Computed values

With r2SCAN+rVV10, we obtain for MnV2O4 in Fd-3m (on the lattice of ZnV2O4) a net spin moment of 1.29 μ_B/atom. Experimentally, unstrained MnV2O4 (spinel, Fd-3m) has a saturation moment per atom of 0.293 μB (4 K).
With r²SCAN, we obtain for ZrNiCuAl in F-43m a density of states within about 0.2 eV of the Fermi energy of 0.419 states/eV per atom, an average Fermi velocity of 3.889 10⁵ m/s, an intraband plasma frequency ω_p (isotropic average) of 3.459 eV and a mean ρ_0 × λ over crystal directions of 17.51 10⁻¹⁶ Ω m².
With PBEsol+DMFT, we obtain for MnSiO3 in R-3 a maximum long-time d-shell magnetic moment in the paramagnetic phase of 4.845 μB and a max. d-shell μ_inst of 4.860 μB.
Calculations on LaAgPt2Zn2 in Cccm with r²SCAN yield a mass density of 11.50 g/cm3, an average nearest-neighbour interatomic distance of 2.700 Å, a unit-cell parameter a of 5.564 Å, a b-axis length of 9.753 Å, a unit-cell edge length c of 8.170 Å and an average distance from the Zn site to its 6 nearest neighbors of 2.605 Å.
With MACE-MPA-0 (machine-learned potential), we obtain for PbCd2Se3 in Imm2 an average volume per atom of 33.7 Å3/atom.
Calculations on Co8PtRh in P4/m with GAM yield an average volume per atom of 12.1 Å3/atom.
With HSEsol, we obtain for AlBCu2Se4 in I-4 (+1.5% strain applied along the [001] axis) an average volume per atom of 18.9 Å3/atom.
With SOGGA11-X, we obtain for HgTe2Zn in P-4m2 a calculated lowest direct band-gap energy E_dir of 2.501 eV.
Calculations on N2Pt in Pa-3 (-1.5% strain applied along the [001] axis) with GGA-PBEsol yield an E(ε) − E(0) of 5.103 meV per atom and a uniaxial tensile stress (negative in compression) of -12.05 GPa.
With GGA-PBEsol, we obtain for CrNbO6Sr2 in C2/m (remark: not the ground state) a calculated band gap of 0.42 eV. Experiment gives CrNbO6Sr2 (Fm-3m) a band gap of 2.36 eV (diffuse reflectance).
With r²SCAN, we obtain for PbTe2Zn in P-4m2 (keeping the HgZnTe2 lattice) (remark: without LO-TO splitting) a highest-frequency Γ mode without LO–TO splitting of 221 cm-1.
With TASK, we obtain for NbSe4Y in C2/c (-2% (010) biaxial strain) a calculated lowest direct band-gap energy E_dir of 0.573 eV.